First-principles data

formula, space group, case, functional, remark, result, experimental value
CoNiGe2, Pmm2, -, GGA-PBEsol, -, DOS within ~0.2 eV of EF 0.475 states/eV per atom; average Fermi velocity 3.380 10⁵ m/s; spin polarization near the Fermi level -42.35 %; largest local spin magnetic moment μ_spin 0.374 Bohr magnetons, -
LaHgAl3, I4mm, -, RPBE, doubtful, DOS within ~0.2 eV of EF 0.386 states/eV per atom, -
CuGaOTe, P3m1, at 4.5 GPa, PBE+U, -, DOS within ~0.2 eV of EF 0.421 states/eV per atom; average Fermi velocity 4.919 10⁵ m/s, -
VFeC, "P3m1, No. 156", uniaxial strain ε = -0.8% along [0001], PW91, -, DOS within ~0.2 eV of EF 0.922 states/eV per atom; average Fermi velocity 2.307 10⁵ m/s; spin polarization near the Fermi level 18.80 %; largest local spin magnetic moment μ_spin 1.042 Bohr magnetons, -
CuZnS2, "C2/m, No. 12", -, PBE+D3, -, DOS within ~0.2 eV of EF 0.332 states/eV per atom; average Fermi velocity 5.704 10⁵ m/s, -
NbPtSe4, "P2/m, No. 10", P = 8 GPa, optB88-vdW, -, DOS within ~0.2 eV of EF 0.657 states/eV per atom, -
rocksalt TaC, "Fm-3m, No. 225", -, r²SCAN, -, DOS within ~0.2 eV of EF 0.306 states/eV per atom; average Fermi velocity 9.951 10⁵ m/s, -
BiVC2, P3m1, -, GGA-PBE, -, DOS within ~0.2 eV of EF 0.478 states/eV per atom, -
RhCu, R-3m, at 12 GPa, LDA, -, DOS within ~0.2 eV of EF 1.149 states/eV per atom; average Fermi velocity 3.888 10⁵ m/s; ΔH relative to Cmmm -108.1 meV per atom, -
Au3Fe, "C2/m, No. 12", -, PW91, -, DOS within ~0.2 eV of EF 0.724 states/eV per atom; average Fermi velocity 3.891 10⁵ m/s; spin polarization near the Fermi level -62.77 %; largest local spin magnetic moment μ_spin 3.032 Bohr magnetons, "Au3Fe (alloy, Fm-3m): ordered moment 3 μB (for Fe, SQUID magnetometry)"
R8 Sn, -, -, LDA (VWN), -, DOS within ~0.2 eV of EF 0.211 states/eV per atom, -
LiCoAs, "P4/nmm, No. 129", -, GGA-PBEsol, -, DOS within ~0.2 eV of EF 0.734 states/eV per atom, -
Ni4Zn, "R-3m, No. 166", uniaxial strain ε = -2.4% along [0001], GGA-PBEsol, -, DOS within ~0.2 eV of EF 1.443 states/eV per atom; spin polarization near the Fermi level -62.88 %; largest local spin magnetic moment μ_spin 0.572 Bohr magnetons, -
Co3Ru2PtSi3, Amm2, on the lattice of Pd3Ru2PtSi3, WC, -, DOS within ~0.2 eV of EF 0.997 states/eV per atom; spin polarization near the Fermi level -46.05 %; largest local spin magnetic moment μ_spin 1.491 Bohr magnetons, -
HfSSe, "P63mc, No. 186", -, GGA-PBEsol, doubtful, DOS within ~0.2 eV of EF 0.129 states/eV per atom, -
SnSb, "P6/mmm, No. 191", P = 1.5 GPa, r²SCAN+SOC, -, DOS within ~0.2 eV of EF 0.481 states/eV per atom; average Fermi velocity 13.95 10⁵ m/s, -
Na2PbNP, "P4/mmm, No. 123", -, RPBE+D3, -, DOS within ~0.2 eV of EF 1.043 states/eV per atom, -
ZrTi4N5, "R-3m, No. 166", "+1.6% biaxial strain parallel to (10-10), zero out-of-plane strain", LAK, -, DOS within ~0.2 eV of EF 0.442 states/eV per atom; strain energy per atom 11.34 meV per atom; mean in-plane normal stress in the tension-positive convention 9.721 GPa, -
CoFe, "Cmmm, No. 65", P = 8 GPa, GGA-PBEsol, -, DOS within ~0.2 eV of EF 0.948 states/eV per atom; average Fermi velocity 3.534 10⁵ m/s; spin polarization near the Fermi level -57.81 %; largest local spin magnetic moment μ_spin 2.456 Bohr magnetons, "CoFe (ordered CsCl type, Pm-3m) at ambient pressure: ordered moment 3.05 μB (for Fe, approximate)"
In2BSb3, "Imm2, No. 44", uniaxial strain ε = -2.4% along [001], r²SCAN+D4, -, DOS within ~0.2 eV of EF 0.050 states/eV per atom, -
Bi, Fm-3m, -, GGA-PBEsol, doubtful, DOS within ~0.2 eV of EF 0.717 states/eV per atom, -
Zr2CTl MAX phase, -, -, GGA-PBEsol, -, DOS within ~0.2 eV of EF 0.307 states/eV per atom; Voigt–Reuss–Hill shear modulus 82.66 GPa; Hill-averaged Young's modulus 204.2 GPa; C11 264.9 GPa; C12 72.04 GPa; C13 64.50 GPa, -
Ti2NbN3, "P-3m1, No. 164", +1.5% axial strain along [0001] at fixed cross-section, BLYP, -, DOS within ~0.2 eV of EF 0.503 states/eV per atom; strain energy per atom 2.963 meV per atom; longitudinal stress in uniaxial tension (+) or compression (−) 6.248 GPa, -
Hf2V2WMo, "C2/m, No. 12", -, GGA-PBE, -, DOS within ~0.2 eV of EF 1.158 states/eV per atom; Voigt–Reuss–Hill shear modulus 54.57 GPa; Hill-averaged Young's modulus 148.7 GPa, -